formula; symmetry; case; measured; theory; remark; result
In2Al3BN6; P3m1; -; -; DFT (PBE); doubtful: the gap is so narrow that the bands may be inverted; CBM effective mass 0.19 mₑ
MnAs; P63/mmc; started as P63/mmc; ordered moment = 3.3 μB (for Mn, 4 K, neutron diffraction); DFT-LDA; -; "DOS near EF (about ±0.2 eV) 0.918 states/eV per atom; average vF 3.176 10⁵ m/s; near-EF spin polarization -30.76 %; maximum spin magnetic moment on a single atom 1.952 μ_B; relative energy vs. the Pnma polymorph 117.4 meV atom⁻¹"
CuPt-ordered InGaSb2; -; -; -; DFT-LDA; -; relative energy vs. the P3m1 polymorph -10.98 meV atom⁻¹
TiW; Cmmm; -; -; DFT-LDA; -; wavenumber of the lowest-lying optical phonon at the Brillouin zone centre (negative if imaginary) 163.5 1/cm
InGaN2; P3m1; at p = 6 GPa; In0.5Ga0.5N (alloy, wurtzite, P63mc): band gap = 1.75 eV (film, 295 K, optical absorption); GW (G₀W₀@PBE); -; calculated Eg (direct) 1.127 eV
HgSnAsBi; R3m; on the lattice of HgGeAsBi; -; DFT-LDA; -; "DOS near EF (about ±0.2 eV) 0.401 states/eV per atom; average vF 4.966 10⁵ m/s"
Se; Pmc2_1; at p = 4 GPa; Se (P21/c) at ambient pressure: volume = 28.47 Å³/atom (173 K, diffraction); PBE+D4; doubtful; mean atomic volume 20.9 Å³/atom
LaY4N5; R-3m; -; -; DFT-LDA; doubtful: the gap is so narrow that the bands may be crossed or inverted; calculated Eg (direct) 0.359 eV